Computed values

At the r2SCAN level, cubic Mg₆TiO₈(311) surface (space group Fm3̄m) shows a r2SCAN molecular adsorption energy of H₂ of -0.20 eV.
At the r2SCAN level, orthorhombic Li₄Co₂Al₅ (space group Cmcm) (remark: the magnetic order is undecided) shows a maximum atomic magnetic moment μ_max of 0.58 μB, a magnetization of 0.00 T, an absolute value of the spin polarization at EF of 0.00 % and a min(E_non-FM) − EFM of -4 meV per magnetic atom.
At the r²SCAN+U level, Ba2In2O5 (space group Pbam) shows a net magnetic moment μ of 0.00 μB per atom.
According to r²SCAN+rVV10, rhombohedral Ag₃Br₄(0001) surface (space group R3̄m) has a work function Φ of 6.94 eV.
At the r²SCAN+U level, BaCuO2 (space group P42/mmc) shows a maximum atomic magnetic moment μ_max of 0.51 μB, a magnetization of 0.00 T and a min(E_non-FM) − EFM of -99.9 meV per magnetic atom.
At the r2SCAN level, orthorhombic BaGeO₃(001) surface (space group P2₁2₁2₁) shows an E_vac − E_VBM (semilocal DFT) of 5.80 eV and a semilocal electron affinity χ = E_vac − EC of 1.41 eV.
According to r2SCAN, tetragonal ScGeO(101) surface (space group P4/nmm) (remark: on (101), N next to Sc, H to O) has a DFT-r2SCAN reaction barrier for NH₃ dissociation from the adsorbed molecular precursor of 1.22 eV, an Ea(NH₃(g) dissociative adsorption, r2SCAN) of 0.26 eV and a r2SCAN saddle-point energy for NH₃ dissociation of 0.26 eV.
According to r2SCAN, a neutral At monovacancy (V_At) in cubic AgCd₂₆Se₂₆At (space group F4̄3m) has a total magnetic moment change ΔM upon vacancy formation of 0.00 μB.
According to r²SCAN+rVV10, tetragonal Cd₆SnSe₄S₄ (space group P4̄2m) has a net magnetic moment μ of 0.00 μB per atom.
According to r²SCAN+rVV10, rhombohedral BiAlO₃ (space group R3̄) has a hole self-trapping energy of 0.24 eV and a separation between the STH level and the top of the valence band of 1.18 eV.
According to r²SCAN+rVV10, orthorhombic B₄As₃P(120) surface (space group Pmn2₁) has a γ_surf of 1.62 J m-2.
At the r²SCAN+rVV10 level, orthorhombic InIr₃Te₂S₃(001) surface (space group P2₁2₁2₁) (remark: may be polar) shows a γ_surf of 1.17 J m-2.
According to r²SCAN+rVV10, trigonal Y₂RuTe₂ (space group P3̄m1) has a crystallographic density Dx of 6.34 g/cm^3, a cohesive energy Ec of 4.69 eV/atom and a Fermi-level density of states of 0.31 per eV per atom.
According to HSE06, orthorhombic KMg₄P₃ (space group Cmcm) has a calculated min. direct gap of 2.42 eV.
At the HSE06 level, AlGeS3 (space group R-3) shows a calculated bandgap of 2.69 eV.
At the HSE06+D3 level, orthorhombic Cs₄MgGa₂As₄ (space group I222) shows a formation energy per atom of -0.61 eV/atom.
At the r²SCAN+U level, rhombohedral SrNiO₃ (space group R3̄m) shows a bulk modulus B0 of 116 GPa.
At the r2SCAN level, monoclinic Sr₆Hf₄Ti₅O₂₄ (space group Cm) shows a bulk modulus B0 of 164 GPa.
At the r2SCAN level, tetragonal Li₂SrSiO₄(100) surface (space group I4̄2m) shows a γ_surf of 1.12 J m-2.
According to r2SCAN, tetragonal La₄Zn₃O₄TeSe₂S₂(001) surface (space group I4̄m2) (alternate slab termination) (remark: may be polar) has a γ_surf of 1.72 J m-2.
According to HSE06, orthorhombic KSr₂YTe₄ (space group Cmmm) has a calculated bandgap of 2.19 eV.
According to r2SCAN, monoclinic PrPd₃Be₂ (space group C2/m) has a bulk modulus B0 of 119 GPa.
According to PBEsol, triclinic Li₆Zn₆V₅SbO₂₄ (space group P1) has a calculated min. direct gap of 3.20 eV.
At the HSE06 level, BaLa2O4 (space group P3m1) shows a calculated min. direct gap of 4.40 eV.
At the r2SCAN level, cubic KBiO₃(110) surface (space group Fd3̄m) (remark: may be polar) shows a γ_surf of 0.80 J m-2.
At the PBEsol level, hexagonal TaNi₂Be(202̄3) surface (space group P6₃/mmc) (non-spin-polarized) shows a γ_surf of 2.90 J m-2.
At the r²SCAN+rVV10 level, cubic Ba₂In₂Te₃ (space group I2₁3) shows an average volume per atom of 40.4 Å3/atom.
At the r²SCAN+rVV10 level, orthorhombic Cs₂NiTe₃ (space group Cmcm) shows a net magnetic moment μ of 0.00 μB per atom.
According to the study of doping limits (r²SCAN, against HSE06's band edges), orthorhombic ordered Hg₀.₂₅Zn₀.₇₅O (space group Pmn2₁) has an EC − EF at the n-type doping limit of -1.29 eV, a Fermi-level limit for hole doping, measured upward from the top of the valence band of 0.23 eV and a doping limit (lesser of n-type and p-type) of -1.29 eV.
As measured, WO3 (P4/nmm) has a volume of 13.83 Å³/atom (diffraction). According to r²SCAN+U+rVV10, WO3 (space group P21/c) has an average volume per atom of 12.7 Å3/atom.
According to the study of a defect in DD-RSH-CAM (with r²SCAN's lattice and size correction), interstitial H (Hᵢ) in monoclinic Na₅SiO₃N (space group P2₁/m) has a depth of the hydrogen interstitial donor level below the conduction band edge, from DD-RSH-CAM of 1.00 eV, a DD-RSH-CAM acceptor ionisation energy of the defect, measured from the valence band edge of 3.55 eV, a deepest defect level from the nearest band edge (DD-RSH-CAM) of 1.00 eV and a DD-RSH-CAM formation energy of H_i⁺ at the VBM referenced to H₂ gas of -2.71 eV.
According to r2SCAN, orthorhombic NaGaSi₂O₆ (space group Pbca) has a calculated bandgap of 5.24 eV.